Simulation summary

We ran r²SCAN on Ca1 O6 U2 (P-3m1) and found that its formation energy is -3.56 eV per atom.
We ran r²SCAN on F6 K1 Li1 Sr2 (Cmc2₁) and found that its density is 3.36 g/cm³ and its cohesive energy is 4.81 eV/atom.
We ran HSE on wurtz-stannite Li₂CdSnS₄ and found that its theoretical band gap is 3.10 eV. In experiments on Li2CdSnS4 (Pmn21), the band gap is 3.26 eV (powder, diffuse reflectance).
When Au1 Li2 Ta1 Te4 (I222) is calculated with r2SCAN+rVV10, the net magnetic moment is 0.00 μB per atom.